{"formula": "chalcopyrite CuBS2", "case": "Ni at the Cu position (NiCu), 1-in-8 replacement", "xc": "r2SCAN meta-GGA", "ΔE_sub [eV]": 0.3}
{"formula": "TaPt2", "sg": "I4/mmm", "xc": "PET-OMat-S (machine-learned potential)", "atomic volume [Å³/atom]": 16, "experiment": "TaPt2 (Cmcm): volume = 15.90 Å³/atom (diffraction)"}
{"formula": "(10-10)-oriented Mg3RuPd2Sn3 surface", "sg": "P-62m", "case": "6.6 Å thick", "xc": "GGA-PBEsol", "mean density of states in a window of roughly ±0.2 eV centred on EF [states/eV per atom]": 0.585}
{"formula": "σ-nickel pyrophosphate", "xc": "r2SCAN+rVV10", "remark": "not the ground state", "ΔEf [eV atom⁻¹]": -2.0}